- D024 TiPd3 [P6_3/mmc]: r2SCAN+SOC volume per atom 15 Å3/atom; vs measured: TiPd3 (Pm-3m): volume 13.94 Å³/atom (diffraction)
- NiAu2Zn [P4mm]: DFT-PBEsol lowest optical phonon frequency at Γ (imaginary shown as negative) 67.24 cm^-1
- Hf2Zr2C3 (001) surface [P-1], slab thickness = 11.2 Å: DFT-PBEsol surface formation energy 2.2 J m⁻²
- ordered Ta0.5Nb0.5SnS2Se2 [P-1]: HSE06+D3(BJ) volume per atom 22 Å3/atom
- CdZn3S3Te [P3m1], neutral Zn vacancy (site 4 of 6), 48-atom cell: MS1 (remark: doubtful: the moment doesn't fit the electron count, so bands are partly filled on this k-mesh) total spin magnetic moment of the cell 0.751 μB, maximum local spin moment 0.138 μB
- KNa2VO4, (100) film, about 14 Å thick (on the ordered crystal's own axes): HSE12 electron affinity χ 2.0 eV
- Ti3Nb2Al2 [R-3m]: PET-OMat-S (machine-learned potential) volume per atom 17 Å3/atom
- Al4Zr2TiO12 [R-3]: MS1 (remark: doubtful: it includes the strain energy of another functional's geometry) excess enthalpy over a mechanical mixture of R-3 Al4Ti3O12 and R-3 Al4Zr3O12 33.84 meV per atom